Simulation summary

1. A-site-ordered perovskite AgCu3O12V4, neutral vanadium antisite on the Cu site, 40-atom cell: r²SCAN near-EF spin polarization 95.25 %, net spin magnetization integrated over the cell 4 μB, maximum local spin moment 1.113 μB
2. CrHf2N4Ti (I-4m2), Cr-site W, 1 in 4: r²SCAN near-EF spin polarization 15.50 %
3. Co3Zn(11-20) surface (P-6m2), 7.5 Å film: r²SCAN (remark: doubtful) near-EF spin polarization -48.59 %
4. Rh5V3 (Amm2), neutral vanadium-site vacancy (site 2 of 3), 32-atom cell: r²SCAN near-EF spin polarization 7.95 %, maximum local spin moment 1.634 μB
5. Co3Fe5Pt2(110) surface (P4/mmm), 7.7 Å film: r²SCAN (remark: doubtful) near-EF spin polarization -48.22 %
6. CrN3Zr2(010) surface (Immm), 9.0 Å film: LDA (remark: doubtful) near-EF spin polarization -23.36 %
7. Ba2CuIrO6 (Fm-3m), Cu-site Ag, 1 in 4: r²SCAN near-EF spin polarization 17.15 %
8. CaFe2Si2 (I4/mmm), (101) surface, 3.6 Å film: HSE06 (remark: doubtful) near-EF spin polarization 90.93 %
9. Y-124 (Ba2Cu4O8Y), Cu-site Co (site 1 of 2), 25% Co: HSE06 near-EF spin polarization 25.17 %
10. CrO2Sn (P6_3/mmc): LDA near-EF spin polarization 48.06 %, maximum local spin moment 3.043 μB
11. Sr3OsO6 (P-1), neutral Sr vacancy (5-fold site), 30-atom cell: OFR2 near-EF spin polarization 66.49 %, net spin magnetization integrated over the cell 4 μB, maximum local spin moment 0.982 μB
12. CoPdSi (P4/nmm), Ga substituting for Si, 1 in 8: LDA (remark: doubtful) near-EF spin polarization -31.19 %, net spin magnetization integrated over the cell 3.392 μB
13. PtNi2Cu3 (R-3m), (0001) surface, 6.3 Å film: r2SCAN+rVV10 (remark: doubtful) near-EF spin polarization -47.69 %
14. CoGeMn (Pnma): r²SCAN near-EF spin polarization 15.92 %, maximum local spin moment 3.571 μB; vs lab value: ordered moment 3.54 μB (for Mn, 1.2 K, neutron powder diffraction)
15. TiWNiCu (P4mm), Zr substituting for Ti, 25% Zr: SOGGA near-EF spin polarization 0.93 %
16. Te4V (P4/nbm), freestanding sheet, 1 layer: rVV10 (remark: doubtful) near-EF spin polarization 14.87 %
17. La2FeZnC (P4/mmm), Ga substituting for Zn, 1 in 6: GGA-PBEsol (remark: doubtful) near-EF spin polarization -3.70 %
18. Mg2Rh5CoB2 (P4/mbm): HSE06 (remark: doubtful: the run may have ended in a false, metastable or unconverged electronic or spin state) near-EF spin polarization -5.63 %
19. Ba3Cu2O9Ru (P-3m1), neutral O-site vacancy (next to 1 Cu and 1 Ru), 30-atom cell: r²SCAN (remark: doubtful: the cells may be in different spin or electronic states, so their differences needn't come from the stated change) near-EF spin polarization 58.75 %, net spin magnetization integrated over the cell 4.982 μB
20. MnGaGe (I4/mmm), (001) surface, 11.5 Å film: GGA-PBEsol (remark: doubtful) near-EF spin polarization -28.12 %
21. BaLaFeNbO6 (I-4): r²SCAN near-EF spin polarization -99.75 %
22. AlCu2Mn Heusler alloy(110) surface (Fm-3m), 8.3 Å film: LDA (remark: doubtful) near-EF spin polarization -22.04 %
23. Mn2AlB2 MAB phase (Cmmm), Ge substituting for Al, 1 in 5: r²SCAN (remark: doubtful: the cells may be in different spin or electronic states, so their differences needn't come from the stated change) near-EF spin polarization 30.25 %, net spin magnetization integrated over the cell 4.973 μB, maximum local spin moment 0.864 μB
24. CoLaNi (P-6m2), neutral N interstitial, 24-atom cell: HISS near-EF spin polarization -13.25 %, net spin magnetization integrated over the cell 16.16 μB, maximum local spin moment 1.895 μB